At the rev-vdW-DF2 level, AsInS₃ (Cmc2₁) shows a volume of 22 Å³ per atom. At the r²SCAN level, the (2 1 0) surface of NbSn (Pnma) (slab: large) shows a r2SCAN-calculated nitrogen adsorption energy ΔE_N of -1.68 eV. According to r2SCAN+rVV10, the (1 1 0) surface of GdRhTe (Pnma) has a vacuum work function of 3.7 eV. At the r²SCAN level, AlBLi₂O₄ (I4̄) shows a volume of 9 Å³ per atom. Experiment gives AlBLi2O4 (P21/c) a volume of 10.18 Å³/atom (293 K, diffraction). According to the study of doping limits (r2SCAN+rVV10, against HSE06's band edges), InTe₂Y (R3̄m) has an n-type doping limit (E_CBM − E_F) of 0.73 eV and a lowest Fermi level attainable by p-type doping, referenced to the VBM of -0.92 eV. According to r2SCAN+rVV10, NaBa8Ag7Te8F8 (I-4m2) has a formation energy from the elements of -2.3 eV/atom. At the r²SCAN level, BGe₂V₅ (I4/mcm) shows a magnetic moment per atom of 0.0 Bohr magnetons per atom. At the r²SCAN level, the (0 0 1) surface of AsBe₂Ge₂P₃ (C2) shows a surface energy of 1.1 J/m². According to r2SCAN+U, CrCu₃₂Hg₁₅O₆₄ (I4̄) has a volume of 11 Å³ per atom. At the r2SCAN+rVV10 level, the (1 0 0) surface of N₉PS (P2₁/c) shows a surface energy of 0.1 J/m². At the HSE level, KTl7S8O24F8 (Cm) shows a calculated band gap including spin-orbit coupling of 5.97 eV, a theoretical density of 4.50 g/cc and an energy above the lowest-energy combination of other phases of 1 meV/atom. According to r2SCAN+U, MnSb₂O₆ (manganese antimonate) (P321) has a theoretical density of 6.13 g/cc and an energy above the lowest-energy combination of other phases of -39 meV/atom. At the r2SCAN+rVV10 level, the (0 1 0) surface of Al₂GeMgN₄ (Pmn2₁) shows a surface energy of 2.2 J/m². According to the study of adsorption in HSE06 (starting from r2SCAN's structures), the (0 1 0) surface of Co₂Hf₃Zn₃ (Cmcm) has a hybrid-DFT (HSE06) adsorption energy for *O of -2.236 eV. According to r²SCAN, TiAl3-type Pd3Tl (I4/mmm) has a volume of 17 Å³ per atom. As measured, Pd3Tl (I4/mmm) has a volume of 16.11 Å³/atom (diffraction). According to the study of adsorption in HSE06+D4 (starting from r2SCAN's structures), the (1 3 1) surface of GaGeNb (Cmcm) has a N* adsorption energy ΔE_ads (hybrid DFT, HSE06+D4) of -0.95 eV.